When anti-Ruddlesden–Popper Ca4As2O (I4/mmm) (+1.5% biaxial strain in the (100) plane, other dimensions held) is calculated with GGA-PBEsol, the average electron effective mass is 0.26 m_e.
We ran HSE06@PBE on PbZnS2 (P3m1) and found that its calculated minimum vertical band gap is 2.316 eV.
When Mn2FeGaN (P4/mmm) is calculated with r²SCAN, the volume per atom is 12.1 Å3/atom.
We ran r²SCAN on InGa2Al3P6 (R3) and found that its average electron effective mass is 0.31 m_e.
We ran r²SCAN on LuHOSe (P21/m) and found that its calculated minimum vertical band gap is 3.240 eV.
When CBr4 (Cmc21) is calculated with r2SCAN+D3(BJ), the volume per atom is 30.9 Å3/atom. As measured, CBr4 (C2/c) has a volume of 31.88 Å³/atom (diffraction).
When CaNi2As2 (P4/nmm) is calculated with r²SCAN, the ρ_calc is 6.290 g/cm3, the average distance from each atom to its closest neighbor is 2.523 Å, the lattice parameter a is 4.131 Å, the length of lattice vector c is 9.507 Å and the average Ni-site bond length (first coordination sphere) is 2.385 Å.
We ran SOGGA on ordered VS0.5Se1.5 (Pmm2) and found that its calculated band gap Eg is 0.00 eV.
When Sr2Ca4SeTe5 (C2/m) is calculated with HSE, the d_min(Te–first shell) is 3.163 Å and the longest Te–neighbour distance in the first coordination sphere is 3.305 Å.
We ran GGA-PBEsol on URh2Sn2 (I4/mmm) (remark: not the ground state) and found that its ρ_calc is 11.15 g/cm3, its average distance from each atom to its closest neighbor is 2.713 Å, its lattice parameter a is 4.230 Å, its length of lattice vector c is 11.34 Å and its ⟨d⟩ from the Sn site to its 5 NNs is 2.606 Å.
We ran r2SCAN+SOC on K4Mg4As2BiSb (I4mm) and found that its formation energy from the elements is -0.74 eV/atom.
When Mn6Fe3Co2Ni (Cm) (Cm order with 33% unlike pairs) is calculated with MACE-MPA-0 (machine-learned potential), the volume per atom is 10.7 Å3/atom.
We ran HSE on ordered Ta0.2Nb0.8 (C2/m) and found that its calculated band gap Eg is 0.00 eV.
We ran PBEsol+SOC on Lu2TeS (R-3m) and found that its electronic density of states near the Fermi level (within about 0.2 eV) is 0.351 states/eV per atom.
When Hf2TaTe6 (C2/m) is calculated with r2SCAN+D3(BJ), the ρ_calc is 8.009 g/cm3, the average distance from each atom to its closest neighbor is 2.836 Å, the lattice parameter a is 17.84 Å, the b is 3.858 Å, the length of lattice vector c is 8.291 Å and the angle β between the conventional lattice vectors a and c is 108.7 deg.
When SrCuInS3 (Cmcm) (-1% uniaxial strain along [001]) is calculated with GGA-PBEsol, the volume per atom is 20.1 Å3/atom.
When AgCN (P6mm) is calculated with DFT-LDA, the calculated band gap Eg is 2.05 eV.
When TiSi (Cmmm) (+0.5% uniaxial strain along [001]) is calculated with WC, the electronic density of states near the Fermi level (within about 0.2 eV) is 0.548 states/eV per atom and the mean magnitude of the group velocity on the Fermi surface is 4.277 10⁵ m/s.
We ran r²SCAN on NaPb4Ta3O12 (Im-3m) and found that its average electron effective mass is 0.28 m_e.
We ran HSE on CaBiSe2Br (C2/m) (+1.5% biaxial strain in the (001) plane) and found that its calculated band gap Eg is 2.21 eV.
We ran PET-OMat-S (machine-learned potential) on CrRh2Te4 (C2/m) and found that its formation energy from the elements is -0.31 eV/atom.
We ran PET-OMat-S (machine-learned potential) on RuZn2Cu4 (R3m) and found that its elastic modulus C44 is 34.27 GPa, its Poisson's ratio (Voigt–Reuss–Hill average) is 0.345, its longitudinal wave velocity of the polycrystalline aggregate is 4.692 km s⁻¹, its polycrystalline transverse sound velocity is 2.281 km s⁻¹ and its Debye temperature from elastic wave velocities is 325.0 K.
We ran OFR2 on Sr3Al2Ge2 (Immm) and found that its electronic density of states near the Fermi level (within about 0.2 eV) is 0.276 states/eV per atom.
When Pt3Cu3Ga2 (Pmmm) (on the lattice of Ag3Cu3Ga2) is calculated with r²SCAN, the electronic density of states near the Fermi level (within about 0.2 eV) is 0.258 states/eV per atom, the Hill shear modulus is 46.34 GPa, the VRH-averaged elastic modulus E is 124.4 GPa, the Poisson's ratio (Voigt–Reuss–Hill average) is 0.342, the longitudinal wave velocity of the polycrystalline aggregate is 3.849 km s⁻¹ and the polycrystalline transverse sound velocity is 1.885 km s⁻¹.